Simulation summary

monoclinic Sr2NbRuO6 in C2/m by DFT-PBE -> electronic density of states near the Fermi level (within about 0.2 eV) 0.323 states/eV per atom, spin polarisation of the electronic states near the Fermi level -84.91 %, largest single-site spin moment (m_max) 0.778 μ_B
L12 WCo3 by DFT (LDA) -> electronic density of states near the Fermi level (within about 0.2 eV) 0.914 states/eV per atom, mean Fermi speed 2.197 10⁵ m/s, largest single-site spin moment (m_max) 0.000 μ_B
3R-MoSe2, +0.75% biaxial strain in the (0001) plane by rev-vdW-DF2 -> me* 0.67 m₀; vs expt.: MoSe2 (1H monolayer, P63/mmc): electron mass = 0.8 m_e (monolayer, temperature dependence of Shubnikov-de Haas oscillation amplitude)
trigonal CsAlMo2O8 in P-3m1 by DFT-PBEsol (remark: without LO-TO splitting) -> ω_max(Γ) 996 cm⁻¹
orthorhombic CoNiB2 in Amm2 by DFT (LDA) -> electronic density of states near the Fermi level (within about 0.2 eV) 0.512 states/eV per atom, mean Fermi speed 3.385 10⁵ m/s
monoclinic AlGa3Sb3As in Cm by DFT-r2SCAN -> enthalpy of formation -0.28 eV/atom
antiperovskite Mn4N by DFT-PBE (remark: doubtful) -> enthalpy of formation -0.20 eV/atom; vs expt.: formation enthalpy = -131 kJ/mol (ε, solution calorimetry)
LiFeI4, 2D form by AM05 -> ionization potential 5.53 eV
orthorhombic In2AlGaAs3Sb in Amm2, Amm2 order with 50% unlike pairs by DFT-PBEsol -> density 5.203 g cm⁻³, avg. NN distance rNN 2.544 Å, lattice parameter along the a axis 8.457 Å, unit cell dimension b 8.477 Å, c-axis lattice parameter 11.98 Å
tetragonal HfZrO4 in P-4m2 by DFT-PBEsol -> density 8.440 g cm⁻³, avg. NN distance rNN 2.067 Å, lattice parameter along the a axis 3.569 Å, c-axis lattice parameter 5.154 Å, mean Zr-site bond distance (CN = 4) 2.073 Å
Ti5Te2Se2 in C2/m, -2.4% biaxial strain in the (100) plane by DFT-PBEsol -> volume 18.4 Å3/atom
Zr4SSe7 in C2 by DFT (LDA) -> me* 0.98 m₀
orthorhombic VOCl in Pmmn, +2.25% biaxial strain in the (001) plane by rVV10 -> largest single-site spin moment (m_max) 1.506 μ_B, E_strain 8.026 meV/atom, mean in-plane normal stress in the tension-positive convention 3.311 GPa; vs expt.: unstrained VOCl (orthorhombic, Pmmn): ordered moment = 1.48 μB (for V, 4 K)
tetragonal SnSi3 in P-4m2, on the lattice of GeSi3 by DFT-PBEsol -> lowest zone-centre optic mode frequency (negative when imaginary) 33.75 cm⁻¹
monoclinic Sn2GeSi3N8 in Pm, +0.75% biaxial strain in the (001) plane by DFT-PBEsol -> longest Ge bond length in the first coordination shell 1.825 Å
rhombohedral Y2ScInN4 in R-3m by vdW-DF-cx (remark: doubtful: it includes the strain energy of another functional's geometry) -> enthalpy of formation -1.46 eV/atom
hexagonal Zr6FeTe2 in P-62m, -1.5% biaxial strain in the (0001) plane by DFT-PBEsol -> calculated electronic band gap 0.00 eV
monoclinic TiZr3O8 in P2/m, on the lattice of TiRu3O8 by vdW-DF2 -> calculated minimum direct band gap 3.098 eV
monoclinic Pt2Pd2GeSi3 in Pm by SevenNet-0 (machine-learned potential) -> polycrystalline shear modulus in the Voigt-Reuss-Hill approximation 22.52 GPa, Young's modulus (Voigt–Reuss–Hill average) 64.07 GPa
trigonal InGaSe2 in P-3m1 by PBE+D3(BJ) -> stiffness matrix element C13 10.93 GPa, stiffness matrix element C33 36.17 GPa, stiffness matrix element C44 8.94 GPa
β-MgCl2 in P-3m1 by PBE+D3(BJ) (remark: without LO-TO splitting) -> ω_max(Γ) 349 cm⁻¹
TiV in Cmmm by DFT-PBE -> electronic density of states near the Fermi level (within about 0.2 eV) 2.078 states/eV per atom, mean Fermi speed 2.945 10⁵ m/s, energy difference ΔE with respect to the P-6m2 phase -81.00 meV/atom
trigonal InGa3TeSe3 in P3m1 by PBE+D3(BJ) -> calculated minimum direct band gap 0.251 eV
orthorhombic Mn3Co3Ga2N2 in Pmmm, -3% biaxial strain in the (100) plane by DFT-PBEsol -> lattice parameter along the a axis 3.769 Å, unit cell dimension b 3.601 Å, c-axis lattice parameter 7.182 Å, density 8.672 g cm⁻³, avg. NN distance rNN 1.961 Å, shortest Co nearest-neighbour distance 1.782 Å
orthorhombic La2Ni2Ga3Al in Amm2, +1.5% biaxial strain in the (010) plane by MACE-MPA-0 (machine-learned potential) -> E_strain 4.323 meV/atom, mean in-plane normal stress in the tension-positive convention 2.226 GPa
monoclinic SnGe in Cm, -0.5% biaxial strain in the (001) plane by GFN1-xTB (tight binding) -> E_strain 0.756 meV/atom, mean in-plane normal stress in the tension-positive convention -1.176 GPa
calcite-type MnCO3, spins alternating (0001) planes by PBE+U -> largest single-site spin moment (m_max) 4.646 μ_B; vs expt.: MnCO3 (calcite, R-3c): ordered moment = 5 μB (for Mn)
tetragonal Pb2ZrSnO6 in P4/mmm by r²SCANh -> calculated electronic band gap 3.58 eV
orthorhombic TiPdSi2 in Pmc2_1, +3% biaxial strain in the (001) plane by DFT-r2SCAN (remark: doubtful: the average over energy may be far from the value at the Fermi level itself, and can even change the other way) -> electronic density of states near the Fermi level (within about 0.2 eV) 0.356 states/eV per atom
Al2AsSb in P3m1, +4.5% uniaxial strain along [1-100], other dimensions held by DFT-PBE -> avg. NN distance rNN 2.570 Å, shortest Al nearest-neighbour distance 2.514 Å, longest Al bond length in the first coordination shell 2.720 Å
hexagonal Gd2O3 in P6/mmm by LAK -> volume 20.0 Å3/atom; vs expt.: Gd2O3 (Ia-3): volume = 15.70 Å³/atom (diffraction)
orthorhombic Al2B2N3As in Pmm2 by DFT-PBE -> enthalpy of formation -0.50 eV/atom